Q: What does r²SCAN+D3(BJ) give for MoW2Se6 (P-6m2) (at 1.5 GPa)?
A: The volume is 20.4 Å³ per atom.

Measurements on unstrained HfFe6Ge6 (P6/mmm) find a volume of 13.47 Å³/atom (diffraction).
Task: estimate the PET-OMat-S (machine-learned potential) result for HfFe6Ge6 (P6/mmm) (-1.6% biaxial strain in the (10-10) plane).
Answer: volume 13.4 Å³ per atom